Computed values

| Formula | Symmetry | Case | Functional | Remark | Result | observed |
|---|---|---|---|---|---|---|
| ordered Mg0.875Zn0.125O | P4/mmm | neutral Vac_Mg center (site 4 of 4), 32 atoms per supercell | MN15 | - | calculated largest Eg near the Fermi energy 5.513 eV; calculated HOMO-LUMO energy gap ΔEHL 0.000 eV | - |
| triclinic La2W2O9 | - | Hf_La center (site 2 of 2), on 1 of 4 sublattice sites | HSE06 | - | calculated largest Eg near the Fermi energy 3.397 eV; calculated HOMO-LUMO energy gap ΔEHL 1.331 eV; M_tot per cell 1 Bohr magnetons | - |
| alpha-SrSiO3 | - | Na_Sr center (site 2 of 2), on 1 of 6 sublattice sites | B3LYP | - | calculated largest Eg near the Fermi energy 5.791 eV; calculated HOMO-LUMO energy gap ΔEHL 0.782 eV; M_tot per cell 1 Bohr magnetons; highest spin magnetic moment among all atomic sites 0.148 Bohr magnetons | - |
| Ba4NiO6 | R-3c | - | DD-PBE0 | - | calculated largest Eg near the Fermi energy 2.786 eV; calculated HOMO-LUMO energy gap ΔEHL 2.786 eV | - |
| Y2GeMoO8 | I-4 | Ga_Ge center, on 1 of 4 sublattice sites | r2SCAN | - | calculated largest Eg near the Fermi energy 2.410 eV; calculated HOMO-LUMO energy gap ΔEHL 0.000 eV | - |
| CdZn2O3 | Pm | neutral Cd vacancy (site 1 of 2), 24-atom cell | DSH | doubtful | calculated largest Eg near the Fermi energy 1.579 eV | - |
| HfS3 | P21/m | Ti_Hf center, on 1 of 8 sublattice sites | HISS | - | calculated largest Eg near the Fermi energy 2.241 eV; calculated HOMO-LUMO energy gap ΔEHL 2.241 eV | undoped HfS3 (ZrSe3 type, P21/m): optical gap 1.95 eV (diffuse reflectance spectroscopy) |
| Bi2MoO6 | P42/mnm | - | HSE06 | - | calculated largest Eg near the Fermi energy 1.601 eV; calculated HOMO-LUMO energy gap ΔEHL 1.601 eV | Bi2MoO6 (Pca21): optical gap 2.72 eV (direct transition assumed, diffuse reflectance Tauc plot) |
| InGa6P2As5 | Imm2 | Ge_Ga center (site 5 of 6), on 1 of 12 sublattice sites | PBEsol | - | calculated largest Eg near the Fermi energy 0.211 eV; calculated HOMO-LUMO energy gap ΔEHL 0.000 eV | - |
| SrPb2Te3 | P-3m1 | neutral Te vacancy (next to 3 Pb and 3 Sr), 24-atom cell | HSE06 | - | calculated largest Eg near the Fermi energy 0.921 eV; calculated HOMO-LUMO energy gap ΔEHL 0.921 eV | - |
| SrPtWO6 | P312 | neutral F_i center, 27 atoms per supercell | HSE06 | - | calculated largest Eg near the Fermi energy 1.917 eV; calculated HOMO-LUMO energy gap ΔEHL 1.917 eV; M_tot per cell 1 Bohr magnetons; highest spin magnetic moment among all atomic sites 0.545 Bohr magnetons | - |
| Ca2SnGeTe4 | P2/m | neutral Ca vacancy (site 2 of 2), 32-atom cell | HSE12 | - | calculated largest Eg near the Fermi energy 1.494 eV | - |
| rock salt NaH | - | neutral Vac_Na center, 54 atoms per supercell | mBJ | - | calculated largest Eg near the Fermi energy 6.446 eV; calculated HOMO-LUMO energy gap ΔEHL 0.000 eV | - |
| BaSc2HfO6 | Pmc21 | neutral Sc-on-Ba antisite, 40-atom cell | rMS-RPBEl | - | calculated largest Eg near the Fermi energy 3.994 eV; calculated HOMO-LUMO energy gap ΔEHL 0.000 eV | - |
| Ga2Al4P3As3 | P3m1 | Be_Al center (site 4 of 4), on 1 of 16 sublattice sites | r2SCAN+D4 | - | calculated largest Eg near the Fermi energy 1.530 eV; calculated HOMO-LUMO energy gap ΔEHL 0.000 eV | - |
| Cu2CdSiS4 | Pmn21 | Ge_Si center, on 1 of 4 sublattice sites | HSE06 | - | calculated largest Eg near the Fermi energy 2.155 eV; calculated HOMO-LUMO energy gap ΔEHL 2.155 eV | undoped Cu2CdSiS4 (orthorhombic, Pmn21): band gap 2.45 eV |
| zircon-type ZrSiO4 | - | Ru_Si center, on 1 of 8 sublattice sites | HSE06 | doubtful | calculated largest Eg near the Fermi energy 1.915 eV | undoped ZrSiO4 (I41/amd): band gap 7.1 eV (estimate from synchrotron-excited luminescence spectra) |
| Ag2ZnSnSTe3 | Cm | - | HSE06 | - | calculated largest Eg near the Fermi energy 0.461 eV; calculated HOMO-LUMO energy gap ΔEHL 0.461 eV | - |
| ordered ZnS0.75Te0.25 | P-4m2 | Cd_Zn center (next to 4 S), on 1 of 16 sublattice sites | HSE06 | - | calculated largest Eg near the Fermi energy 2.047 eV; calculated HOMO-LUMO energy gap ΔEHL 2.047 eV | - |
| MnN2Cl2 | C2/m | - | LDA | not the ground state | calculated largest Eg near the Fermi energy 1.502 eV; calculated HOMO-LUMO energy gap ΔEHL 1.502 eV | - |
| PbCdI4 | C2/m | - | HSE06+D3(BJ) | - | calculated largest Eg near the Fermi energy 2.752 eV; calculated HOMO-LUMO energy gap ΔEHL 2.752 eV | - |
| ScAg11O18 | P1 | - | HSE06 | - | calculated largest Eg near the Fermi energy 1.652 eV; calculated HOMO-LUMO energy gap ΔEHL 1.652 eV | - |
| MnZnCr4S8 | I-4m2 | Sn substituting for Cr, 1 in 8 | HSE06 | doubtful: the moment doesn't fit the electron count, so bands are partly filled on this k-mesh | calculated largest Eg near the Fermi energy 0.998 eV; calculated HOMO-LUMO energy gap ΔEHL 0.000 eV; M_tot per cell 10.5 Bohr magnetons; highest spin magnetic moment among all atomic sites 4.411 Bohr magnetons | - |
| InAlP2 | Pm | - | HSE12 | - | calculated largest Eg near the Fermi energy 2.474 eV; calculated HOMO-LUMO energy gap ΔEHL 2.474 eV | Al0.5In0.5P (alloy, F-43m): smallest direct gap 2.61 eV (film, 6e+17 carriers per cm³, p-type cladding layer in laser structure, photoreflectance) |